Calculations on SrMgH4 (Cmc21) with r2SCAN meta-GGA yield a volume of 12.4 Å^3/atom.
Calculations on MgTi3N (magnesium titanium nitride) (Pm-3m, cubic) with r2SCAN meta-GGA yield a magnetization M of 0.00 μB/atom.
Calculations on CdI2-type MgI2 with r²SCAN+rVV10 yield a volume of 34.3 Å^3/atom. Measurements on MgI2 (P-3m1) find a volume of 34.18 Å³/atom (150 K, diffraction).
Calculations on Ca4Fe9O17 (calcium iron oxide) (C2, monoclinic) with HSE06 hybrid DFT yield a calculated energy gap of 0.00 eV.
Calculations on Ba3Si2As4 (C2/c) with HSE06 hybrid DFT yield a calculated minimum direct energy gap of 1.45 eV.
Calculations on the (201) face of BaSrTi2O6 (barium strontium titanium oxide) (P4/mmm, tetragonal) with r²SCAN+U yield a surface energy γ of 1.21 J/m2.
With r²SCAN with independent particles and G0W0's gap, at 157 nm, we obtain for MgGaF5 (magnesium gallium fluoride) (C222_1, orthorhombic) (gap: G0W0, wavelength: 157, thickness: 500) a refractive index n at 157 nm (below the direct band gap) of 1.45 and a birefringence at 157 nm (if below the direct band gap) of 0.008.
Calculations on SmPt2Si2 (samarium platinum silicide) (P4/nmm, tetragonal) with r2SCAN meta-GGA yield a density of 11.33 g/cm3, an energy relative to competing phases of -85 meV atom⁻¹ and a N(E_F) of 0.45 per eV per atom.
With r²SCAN+rVV10, we obtain for Cu6I5Br (Cm, monoclinic) a magnetization M of 0.00 μB/atom.
With r²SCAN+rVV10, we obtain for Sb2Se (P-3m1, trigonal) a density of 6.14 g/cm3, an energy relative to competing phases of 19 meV atom⁻¹, a cohesion energy of 2.89 eV atom⁻¹ and a N(E_F) of 0.04 per eV per atom.
Calculations on Li2CaSiS4 (I-42m, tetragonal) with diffusion Monte Carlo on cohesion (with LDA's fixed nodes) yield a diffusion Monte Carlo cohesive energy of 4.22 eV atom⁻¹.
Calculations on Zr5As2Te4 (C2/m, monoclinic) with r²SCAN+rVV10 yield a volume of 24.8 Å^3/atom.
Calculations on B6O (Cmcm, orthorhombic) with r2SCAN meta-GGA yield a G of 222 GPa and a Young modulus of 506 GPa. Measurements on B6O (R-3m) find a shear modulus of 204 GPa (isotropic average) and a Young's modulus of 484 GPa (polycrystal, 99% dense, pulse-echo ultrasound).
Calculations on LaMnSi2 (Cmcm) with revTPSS (remark: the magnetic order is undecided) yield a magnetization M of 0.48 μB/atom. When LaMnSi2 (Cmcm) is measured, the net moment is 0.45 μB/atom (extrapolated to infinite field, at 4.2 K, by magnetic measurements, on a polycrystal).
Calculations on Sr2Fe(CN)2(010) surface (Ibam, orthorhombic) (non-spin-polarized) with r2SCAN meta-GGA yield an ionization energy of 1.17 eV.
Calculations on intermetallic Fe3Zn4 (P6_3/m, hexagonal) with r2SCAN meta-GGA yield a heat of formation of 0.01 eV atom⁻¹.
Calculations on intermetallic Hf3NbCo8 (R3m, rhombohedral) with r2SCAN meta-GGA yield a G of 87 GPa and a Young modulus of 227 GPa.
Calculations on SrCaMgP2 (strontium calcium magnesium phosphide) (P3m1, trigonal) with HSE06 hybrid DFT yield a calculated minimum direct energy gap of 2.53 eV and a calculated fundamental gap including spin–orbit effects of 2.29 eV.
Calculations on ordered Ga0.5Al0.5N (Pmc2_1, orthorhombic) with r2SCAN meta-GGA yield a heat of formation of -1.14 eV atom⁻¹.
Calculations on Na2HgSe2 (sodium mercury selenide) (I4/mmm, tetragonal) with r2SCAN meta-GGA yield a magnetization M of 0.00 μB/atom.
Calculations on antifluorite Li2O with HSE06 hybrid DFT yield a calculated minimum direct energy gap of 7.17 eV.
Calculations on ScSeS(101) surface (Pnma, orthorhombic) with r²SCAN+rVV10 yield a surface energy γ of 0.56 J/m2.
Calculations on InSbS3 (P2_1/m, monoclinic) with r²SCAN+rVV10 yield a density of 4.59 g/cm3, an energy relative to competing phases of 44 meV atom⁻¹ and a cohesion energy of 3.43 eV atom⁻¹.
Calculations on orthorhombic Cu2ZnSiSe4 with HSE06 hybrid DFT yield a magnetization M of 0.00 μB/atom.
With r2SCAN meta-GGA, we obtain for Mg3IrO6 (magnesium iridium oxide) (R-3, rhombohedral) (remark: with spin-orbit coupling) an energy relative to competing phases of 32 meV atom⁻¹.
With r2SCAN meta-GGA, we obtain for intermetallic ReRh2Pt2(103) surface (I4/mmm, tetragonal) a work function of 5.03 eV.
Calculations on RbEr2Cu3Se5 (rubidium erbium copper selenide) (Cmcm, orthorhombic) with HSE06 hybrid DFT (remark: 4f levels left out) yield a calculated minimum direct energy gap of 2.18 eV.
With DFT (PBEsol), we obtain for the (01-12) surface of Zr2NiAl3 (R-3m) (no spin) a surface energy γ of 2.07 J/m2.
Calculations on the (102) surface of TiMnPt2 (P4/mmm) with r2SCAN meta-GGA yield a surface energy γ of 1.77 J/m2.
Calculations on Na4SnO3 (sodium tin oxide) (Cc, monoclinic) with r2SCAN meta-GGA yield a volume of 16.5 Å^3/atom.
With r²SCAN+rVV10, we obtain for CuAsTe (Pnma, orthorhombic) a heat of formation of -0.05 eV atom⁻¹.
Calculations on the (001) surface of Y2Ir2Ge (C2/c) with r2SCAN meta-GGA yield a surface energy γ of 1.44 J/m2.